1. MgSc2HfN4 in #10, hole carriers: r2SCAN with spin–orbit coupling (remark: The undoped crystal's own electrons and holes change the coefficient by 10 μV/K or more up to 10¹⁸ per cm³ at 300 K, up to 10²⁰ at 600 K and up to 10²⁰ at 900 K, and the second set's often at heavier doping and lower temperature too. Those values, of which some even have their sign reversed, hang on the gap, and on giving electrons and holes the same relaxation time. r2SCAN usually makes a gap too narrow. HSE06 gives these bands a gap of 0.72 eV) highest power factor over relaxation time (with a coefficient of at least 100 microvolt per K, 300 K) 8.5 ×10¹⁰ W/(m K² s)
2. Y4Pd3Cu in #25: r2SCAN highest phonon energy 22 meV
3. SbAsTe3 in #12: r2SCAN and r2SCAN+rVV10 static permittivity 99.6
4. Sr3Al2HfO8 in P-3m1: r2SCAN (remark: has imaginary modes; without LO-TO splitting) top optical phonon 920 cm-1
5. CaMg2AsP in #156, absolute temperature 300 K: r2SCAN lattice thermal conductivity 5.9 W/(m K), isotopically pure lattice thermal conductivity 6.0 W/(m K), lattice thermal conductivity in 100 nm grains 4.2 W/(m K), lattice thermal diffusivity 3.5 mm²/s, isochoric heat capacity 1.68 MJ/(m³ K), heat capacity weighted anharmonic linewidth percent of frequency 1.1
6. Nb4AlC3 in #194, absolute temperature 600 K: r2SCAN median speed (heat carriers along the best direction) 2.0 km/s, median lifetime (heat carriers along the best direction) 13 ps
7. bismuth(III) telluride in #164, electrons in the conduction band: r2SCAN with spin–orbit coupling (remark: The undoped crystal's own electrons and holes change the coefficient by 10 μV/K or more up to 10¹⁸ per cm³ at 300 K, up to 10¹⁹ at 600 K and up to 10²⁰ at 900 K, and the second set's often at heavier doping and lower temperature too. Those values hang on the gap, and on giving electrons and holes the same relaxation time. r2SCAN usually makes a gap too narrow. HSE06 gives these bands a gap of 0.11 eV) Seebeck coefficient at 600 K (doping 1e+18 per cm³) -50 μV/K, Seebeck coefficient at 600 K (doping 1e+19 per cm³) -91 μV/K, Seebeck coefficient at 600 K (doping 1e+20 per cm³) -74 μV/K
8. CuNbF6 in #225, electrons in the conduction band: HSE06 with spin–orbit coupling (remark: The electrons are so heavy that they may hop rather than move in bands, which the calculation assumes) Seebeck coefficient at 600 K (doping 1e+18 per cm³) -874 μV/K, Seebeck coefficient at 600 K (doping 1e+19 per cm³) -675 μV/K, Seebeck coefficient at 600 K (doping 1e+20 per cm³) -477 μV/K, Seebeck coefficient at 600 K (doping 1e+21 per cm³) -277 μV/K
9. sodium niobium oxide in #33, absolute temperature 300 K: r2SCAN lattice thermal conductivity within one 100 nm grain (a) 2.9 W/(m K), lattice thermal conductivity within one 100 nm grain (b) 2.9 W/(m K), lattice thermal conductivity within one 100 nm grain (c) 1.8 W/(m K)
10. Ca3La3(BO3)5 in #186: r2SCAN electronic permittivity 3.42, ionic permittivity 10.2, refractive index 1.85, birefringence 0.022, reflectance below the gap 0.089, electronic polarisability 32.6 Å³ per formula unit
11. monoclinic technetium dioxide, absolute temperature 300 K: r2SCAN lattice thermal conductivity 30 W/(m K), isotopically pure lattice thermal conductivity 30 W/(m K), lattice thermal conductivity in 100 nm grains 16 W/(m K), lattice thermal diffusivity 11 mm²/s, isochoric heat capacity 2.78 MJ/(m³ K), heat capacity weighted anharmonic linewidth percent of frequency 0.75
12. tin(IV) sulfide in #166, absolute temperature 300 K: r2SCAN+rVV10 lattice thermal conductivity 10 W/(m K), isotopically pure lattice thermal conductivity 11 W/(m K), lattice thermal conductivity in 100 nm grains 6.4 W/(m K), lattice thermal diffusivity 6.4 mm²/s, isochoric heat capacity 1.62 MJ/(m³ K), heat capacity weighted anharmonic linewidth percent of frequency 1.9; vs expt.: SnS2 (P-3m1): thermal conductivity = 3.45 W/(m K) (nanostructure, 16 nm, in the basal plane, 295 K, microfabricated thermoelectric measurement platform)
13. KZn4SbO7 in #186, absolute temperature 600 K: r2SCAN lattice thermal conductivity within one 100 nm grain (a) 2.1 W/(m K), lattice thermal conductivity within one 100 nm grain (b) 2.1 W/(m K), lattice thermal conductivity within one 100 nm grain (c) 1.8 W/(m K)
14. γ-copper(II) molybdate, absolute temperature 300 K: r2SCAN median free path (heat carriers) 29 nm, median speed (heat carriers) 2.7 km/s, median lifetime (heat carriers) 9.8 ps
15. Ca5Mo2N7 in #2, electrons in the conduction band: HSE06 with spin–orbit coupling Seebeck coefficient at 600 K (doping 1e+18 per cm³) -720 μV/K, Seebeck coefficient at 600 K (doping 1e+19 per cm³) -522 μV/K, Seebeck coefficient at 600 K (doping 1e+20 per cm³) -324 μV/K, Seebeck coefficient at 600 K (doping 1e+21 per cm³) -133 μV/K
16. ZrTe5 in Cmcm, at 600 K: r2SCAN+rVV10 median speed (heat carriers along the best direction) 1.3 km/s, median lifetime (heat carriers along the best direction) 4.0 ps
17. GaSiO3 in P-31m, at 600 K: r2SCAN median free path (heat carriers) 100 nm, median speed (heat carriers) 4.4 km/s, median lifetime (heat carriers) 19 ps
18. MgMnTeO6 in #149, absolute temperature 600 K: r2SCAN+U median speed (heat carriers along the best direction) 3.0 km/s, median lifetime (heat carriers along the best direction) 4.5 ps
19. La2OTe2 in #72, absolute temperature 300 K: r2SCAN+rVV10 lattice thermal conductivity (a) 1.9 W/(m K), lattice thermal conductivity (b) 1.7 W/(m K), lattice thermal conductivity (c) 3.5 W/(m K)
20. potassium plumbate in #36: r2SCAN elastic constant (C44) 22.0 GPa, elastic constant (C55) 10.4 GPa, elastic constant (C66) 15.0 GPa
21. CaCoGe2O6 in C2/c, at 600 K: r2SCAN+U lattice thermal conductivity (a) 2.7 W/(m K), lattice thermal conductivity (b) 2.3 W/(m K), lattice thermal conductivity (c) 3.5 W/(m K)
22. calcium indate in #63: r2SCAN highest polar longitudinal frequency 642 cm-1
23. K2B2Se7 in #15, absolute temperature 600 K: r2SCAN+rVV10 lattice thermal conductivity (a) 0.56 W/(m K), lattice thermal conductivity (b) 0.35 W/(m K), lattice thermal conductivity (c) 0.46 W/(m K)
24. lanthanum formate in #160: r2SCAN (remark: signs depend on the cell's orientation) piezoelectric strain coefficient (d15) -9.3 pC/N, piezoelectric strain coefficient (d22) 5.1 pC/N, piezoelectric strain coefficient (d31) 0.6 pC/N, piezoelectric strain coefficient (d33) -3.6 pC/N